Calculated properties

[PET-MAD-S 1.6 (machine-learned potential)] tetragonal SnInAu [P42/mmc]: volume = 24.6 Å³/atom
[r²SCANh] wurtzite boron phosphide: computed band gap = 1.71 eV [lab value: BP (phase not stated): band gap 2.1 eV (approximate value)]
[hybrid DFT (HSE06)] RhBiSe [P213]: lattice constant a = 6.295 Å, density = 10.41 g/cm³, mean distance to the nearest neighbour = 2.589 Å, mean distance from Se to its 4 nearest neighbours = 2.591 Å [lab value: a = 6.283 Å (pyrite type, 298 K, ordered), density 10.47 g/cm³ (pyrite type, 298 K, ordered, X-ray density)]
[DFT (r2SCAN)] RuNiCu [P4mm], on the lattice of CoNiCu: density of states within about 0.2 eV of the Fermi level = 1.026 states/eV per atom
[hybrid DFT (HSE06)] BaAu2SnTe4 [I222]: volume = 35.8 Å³/atom
[hybrid DFT (HSE06)] In5PBi2Sb2 [R3m], on the lattice of Ga5PBi2Sb2: density of states within about 0.2 eV of the Fermi level = 0.024 states/eV per atom
[DFT (r2SCAN)] tetragonal Ta3B2 [P4/mbm]: formation energy = -0.74 eV/atom
[DFT (r2SCAN)] trigonal ZrNa2As2 [P-3m1]: density = 4.157 g/cm³, mean distance to the nearest neighbour = 2.782 Å, lattice constant a = 4.160 Å, lattice constant c = 7.650 Å, mean distance from the Zr site to its 6 nearest neighbours = 2.812 Å
[DFT-PBEsol] trigonal Ti2S [P-3m1]: elastic constant C13 = 98.89 GPa, elastic constant C33 = 232.5 GPa, elastic constant C44 = 62.84 GPa, Poisson's ratio (Hill average) = 0.322, longitudinal speed of sound in a polycrystal = 6.702 km/s, transverse speed of sound in a polycrystal = 3.434 km/s
[r²SCAN+rVV10] InTi2C MAX phase, +3.6% biaxial strain in the (10-10) plane, other dimensions held: density of states within about 0.2 eV of the Fermi level = 0.311 states/eV per atom
[RS-DDH] tetragonal silver aluminum diselenide (AgAlSe2) [P-4m2], -0.75% biaxial strain in the (001) plane: computed smallest direct gap = 1.818 eV [lab value: unstrained AgAlSe2 (I-42d): band gap 2.5 eV]
[r²SCAN+D3(BJ)-ATM] tetragonal AgSrSCl [P4/nmm]: volume = 22.7 Å³/atom
[optPBE-vdW] Ti3TaSn2 [P-3m1]: density of states within about 0.2 eV of the Fermi level = 0.796 states/eV per atom
[DFT-PBEsol] davemaoite (calcium metasilicate) [Pm-3m], +4.5% biaxial strain in the (110) plane, other dimensions held: lowest optical phonon at the zone centre (negative if imaginary) = 121.0 cm⁻¹, mean electronic relative permittivity = 3.954, long-wavelength refractive index (mean over directions) = 1.988 [lab value: unstrained CaSiO3 (amorphous): refractive index 1.628 (at 589 nm, glass)]
[hybrid DFT (HSE06)] K2HgSnSe4 [I-42m], -1.5% biaxial strain in the (001) plane: computed band gap = 2.40 eV [lab value: unstrained K2HgSnSe4 (tetragonal): band gap 2.01 eV]
[DFT (LDA)] Ti3Au [I4/mmm] (remark: doubtful): mean Fermi velocity = 1.748 10⁵ m/s